* InTe (R3m), on the lattice of InSe: PBE+D3(BJ) bulk modulus 61 GPa [experiment: InTe (I4/mcm): bulk modulus 28.7 GPa (high-pressure diffraction)]
* ordered AlTe0.5Se0.25S0.25 (P3m1): PET-MAD-S 1.6+D3(BJ) (machine-learned potential) bulk modulus 28 GPa